GW (G0W0@PBE) gives LaScO3 (P3m1) a computed E$_{g}$ of 5.32 eV. As measured, LaScO3 (Pnma) has a band gap of 6.0 eV (onset of optical conductivity).
HSE06@PBE gives Hg3AsSe4I (P63mc) (+3.38% shear strain between [1-100] and [11-20]) a computed E$_{g}$ of 1.86 eV. Measurements on unstrained Hg3AsSe4I (P63mc) find a band gap of 2.13 eV (optical absorption).
PBEsol0 predicts that orthorhombic O6 Pb2 Ti1 Zr1 (Pmm2, #25) (+3.38% shear strain between [100] and [001]) has a computed E$_{g}$ of 4.51 eV.
DFT (PBE) gives FeB-type TiSi a computed E$_{g}$ of 0.00 eV. Experiment gives it a band gap of 0 eV (metallic, no gap).
DFT (PBEsol) predicts that tetragonal As2 Co2 Rb1 (I4/mmm, #139) (on the lattice of CsCo2As2) has a computed E$_{g}$ of 0.00 eV.
HSE06@PBE gives Cl1 Na1 (+3% uniaxial strain along [111]) a computed E$_{g}$ of 6.38 eV. When unstrained Cl1 Na1 (Fm-3m) is measured, the band gap is 8.6 eV (298 K).
DFT (PBE) gives trigonal C1 Si3 (P3m1, #156) (+1.2% uniaxial strain along [0001]) a computed E$_{g}$ of 0.00 eV.
SCAN predicts that orthorhombic Cs1 Ga1 O1 Se1 (Pmm2, #25) has a computed E$_{g}$ of 0.00 eV.
GW (G0W0@PBE) predicts that trigonal In4 S1 Se2 Te1 (P3m1, #156) has a computed E$_{g}$ of 0.79 eV.
DFT-LDA gives Al2GaP2As (P3m1) (-3% biaxial strain in the (10-10) plane) a computed E$_{g}$ of 0.82 eV.
HSE06@PBE predicts that beta-cristobalite SiO$_{2}$ (I$\bar{4}$2d, #122) (+0.5% biaxial strain in the (001) plane) has a computed E$_{g}$ of 7.51 eV. In the lab, unstrained SiO2 (amorphous, fused silica) shows a band gap of 9.0 eV (298 K).
DFT (PBE) predicts that rhombohedral Mg1 Se3 Te2 Zn4 (R3m, #160) has a computed E$_{g}$ of 0.60 eV.
HSE06@PBE predicts that h-BN (P6$_{3}$/mmc, #194) (at 1.5 GPa) has a computed E$_{g}$ of 4.64 eV. Experimentally, BN (hexagonal, P63/mmc) at ambient pressure has a band gap of 6.4 eV (approximate).
r²SCAN+D4 gives S (P3121) (+2.4% biaxial strain in the (11-20) plane, other dimensions held) a computed E$_{g}$ of 1.99 eV. In the lab, unstrained S (orthorhombic, Fddd) shows a band gap of 2.6 eV.
DFT (r2SCAN) gives trigonal Ca2 H1 N1 (P$\bar{3}$m1, #164) (+4.5% shear strain between [11-20] and [1-100]) a computed E$_{g}$ of 1.82 eV.
PBE0 gives orthorhombic Al1 Ga1 P1 Sb1 (Pmm2, #25) (+1% biaxial strain in the (010) plane) (remark: doubtful: the step to a band edge, which was taken from another method's bands, may not hold here) a computed E$_{g}$ of 1.54 eV.
DFT (PBE) predicts that cubic Au1 Sc1 Sn1 (F$\bar{4}$3m, #216) (on the lattice of LuAuSn) (remark: doubtful: the gap is so narrow that the bands may be crossed or inverted) has a computed E$_{g}$ of 0.12 eV.
GW (G0W0@PBE) gives SOD-MgO a computed E$_{g}$ of 5.42 eV. Measurements on MgO (Fm-3m) find a band gap of 7.8 eV.
HSE06@PBE predicts that monoclinic Cd1 O3 Sn1 (C2/m, #12) has a computed E$_{g}$ of 2.03 eV. In experiments on Cd1 O3 Sn1 (perovskite), the band gap is 3.0 eV.
DFT (PBE) gives cubic Al1 In1 Mo6 (Pm$\bar{3}$, #200) (on the lattice of Nb6AlIn) a computed E$_{g}$ of 0.00 eV.
B3LYP gives trigonal B1 Ga2 In1 N4 (P3m1, #156) a computed E$_{g}$ of 2.48 eV.
DFT (r2SCAN) gives a two-dimensional (2D) nanosheet of Ga3 H2 P3 a computed E$_{g}$ of 1.77 eV.
HSE03 predicts that orthorhombic Br1 Cd4 P1 Te2 (Pmm2, #25) has a computed E$_{g}$ of 0.83 eV.
mBJ predicts that tetragonal O6 Sn1 Sr2 Ti1 (I4/m, #87) has a computed E$_{g}$ of 3.93 eV.
PBE0@PBE predicts that 3C-SiC has a computed E$_{g}$ of 2.88 eV. Measurements on it find a band gap of 2.4 eV (3C, 300 K).
r²SCAN+D3(BJ) gives monoclinic Br2 Cu1 (C2/m, #12) (+1.6% biaxial strain in the (001) plane) a computed E$_{g}$ of 0.00 eV.
DFT (r2SCAN) gives orthorhombic Fe2 Mn1 Ni1 (Pmmm, #47) a computed E$_{g}$ of 0.00 eV.
LAK gives orthorhombic Hf1 O4 V1 (Cmmm, #65) a computed E$_{g}$ of 0.42 eV.
PBE+D4 gives rhombohedral As2 O1 Te2 (R3m, #160) a computed E$_{g}$ of 0.00 eV.
DFT (PBEsol) gives InGaO3 (I4/mcm) (at 9 GPa) a computed E$_{g}$ of 0.55 eV. In experiments on InGaO3 (β-Ga2O3 type, C2/m) at ambient pressure, the band gap is 3.3 eV (approximate).
GW (G0W0@PBE) gives rock-salt RbF a computed E$_{g}$ of 8.85 eV. As measured, it has a band gap of 10.0 eV (approximate value).
HSEsol predicts that Ba2SrHf3O9 (P4/mmm) has a computed E$_{g}$ of 4.98 eV.